LiCa6CoSe8O24 (I-4), gap: HSE06, wavelength: 589, thickness: 500 by r2SCAN+U with independent particles and HSE06's gap => linear absorption coefficient at a wavelength of 589 nm 0.12 per μm, maximum theoretical power conversion efficiency (PCE) of a solar absorber layer 500 nm thick 12.7 %, ε_∞ (IPA) 3.14
Ruddlesden-Popper Sr2TiO4 (I4/mmm), gap: HSE06, wavelength: 589, thickness: 500 by r2SCAN with independent particles and HSE06's gap => linear absorption coefficient at a wavelength of 589 nm 0.00 per μm, maximum theoretical power conversion efficiency (PCE) of a solar absorber layer 500 nm thick 0.2 %, ε_∞ (IPA) 4.21, Abbe number V_d 24.1 [experimental value: electronic permittivity = 4.5 (powder, infrared reflectivity fit)]